Computed values

## CdAlBiTe in Pmn21
hybrid DFT (HSE06) results
calculated bandgap energy: 0.8 eV

## Na2CaSi4 in R-3m
DFT (r2SCAN) results
ρ: 1.92 g/cm3
energy relative to competing phases: 41 meV/atom
cohesive energy of the solid: 3.46 eV per atom
density of states at the Fermi energy: 0.11 per eV per atom

## layered LiTiO2 in R-3m, (0001) surface plane
DFT (r2SCAN) results
work function Φ: 1.8 eV

## U2Ni2Sn in P4/mbm
DFT (r2SCAN) results
calculated bandgap energy: 0.0 eV
observed: band gap = 0 eV (a metal, no gap)

## antiperovskite Sr3PbO in Pm-3m
hybrid DFT (HSE06) results
calculated Eg^dir: 0.15 eV

## Fe3CrV4O16 in C2
a learned potential, on slabs that it relaxed and DFT didn't results
average surface energy of the equilibrium crystal shape from slabs relaxed with a machine-learned potential rather than DFT: 0.71 J m⁻²
fractional contribution of the dominant facet family to the Wulff surface area, using MLFF-relaxed rather than DFT-relaxed slabs: 66 %
equilibrium morphology flatness from MLFF-optimised slabs without DFT re-optimisation: 1.01
Wulff shape elongation (MLIP-relaxed slabs, no DFT relaxation): 1.33
equilibrium morphology sphericity (slabs optimised by ML potential, not by DFT): 0.84

## Mg16ZrTi7O32 in C2
r2SCANh results
net magnetization: 0.0 μB/atom

## CaGdO2 in R-3m, (10-14) surface plane
r2SCAN+rVV10 results
surface formation energy: 1.0 J m⁻²

## S2I2O11 in P21/c
r2SCAN+rVV10 results
formation energy: -0.8 eV per atom

## Fe2Si3 in P-3m1, Ga at infinite dilution
DFT (r2SCAN) results
Ga solution enthalpy: 0.33 eV
gallium solution energy E_sol at saturation: 0.39 eV
misfit volume of Ga: 4.2 Å3
heat of solution at saturation minus that from the element: 0.05 eV

## GeAs2Se4 in R-3m
the single-layer tool (HSE06, on r2SCAN+D4's structure) results
HSE06 energy gap of a single layer in vacuum: 0.99 eV

## ScTi3O in Pm-3m
DFT (r2SCAN) results
shear modulus: 66 GPa
elastic modulus: 169 GPa

## V4Ge2C in P-62m, (11-20) surface plane
DFT (r2SCAN) results
remark: on the VGe side of (11−20), O next to V, H to Ge and V
final-state energy for H2O dissociation onto adjacent sites (r2SCAN): -2.17 eV

## SrLaMgTaO6 in Pc
DFT (r2SCAN) results
calculated bandgap energy: 4.6 eV

## Zr3Al2 in P42/mnm
DFT (r2SCAN) results
shear modulus: 69 GPa
elastic modulus: 172 GPa

## RbScO2 in R-3m
DFT (r2SCAN) results
shear modulus: 65 GPa
elastic modulus: 163 GPa

## BiGeTe3 in P-31m, neutral V_Te defect, in the tellurium-rich limit
r2SCAN+D4 results
defect formation enthalpy ΔHf: 1.2 eV

## Zr3BeP2 in Pnma, (100) surface plane
r2SCAN+rVV10 results
surface formation energy: 2.1 J m⁻²

## YZr2N3 in C2/m
DFT (r2SCAN) results
bulk modulus K: 230 GPa

## ScPd in Pm-3m, (111) surface plane
r2SCAN+rVV10 results
work function Φ: 3.5 eV

## Dy2Ir2Zn in Immm, (011) surface plane
DFT (r2SCAN) results
work function Φ: 3.9 eV

## Fe9Co7 in Pm-3m
DFT-PBEsol results
shear modulus: 108 GPa
elastic modulus: 279 GPa

## barium tetragermanate-type BaSi4O9 in P321, (10-10) surface plane
DFT (r2SCAN) results
surface formation energy: 3.0 J m⁻²

## Fe2Co3Ge in Cmmm
DFT (r2SCAN) results
formation energy: -0.2 eV per atom

## Nd2Ni2Rh in Cmce
DFT (r2SCAN) results
remark: 4f levels left out
calculated bandgap energy: 0.0 eV

## Ag6SiO4(SO4) in I41/amd, In_Si defect
the study of a defect (r2SCAN, against HSE06's band edges) results
defect formation energy at mid-gap under the most favorable growth conditions: 2.22 eV
mid-gap defect formation energy minimised over sites and allowed chemical potentials: 2.22 eV

## Ti2NiAl3 in P4/mmm, (102) surface plane, ISPIN = 1
DFT (r2SCAN) results
surface formation energy: 2.0 J m⁻²

## YRhGa in Pnma
DFT (r2SCAN) results
ρ: 7.69 g/cm3
energy relative to competing phases: -44 meV/atom
cohesive energy of the solid: 5.08 eV per atom
density of states at the Fermi energy: 0.57 per eV per atom

## HfMoSb4 in Cm
DFT (r2SCAN) results
formation energy: -0.2 eV per atom

## Sr4LaO(BO3)3 in Cm
hybrid DFT (HSE06) results
calculated Eg^dir: 5.72 eV

## In3AlP4 in P-43m, Br_i defect
r2SCAN, against HSE06's band edges results
defect donor level below the conduction band edge: 0.72 eV
deepest defect level measured from the nearest band edge: 0.72 eV

## wurtzite AlN in P63mc
DFT (r2SCAN) results
ρ: 3.27 g/cm3
energy relative to competing phases: -1602 meV/atom
observed: density = 3.3 g/cm³ (ceramic, AlN > 97%)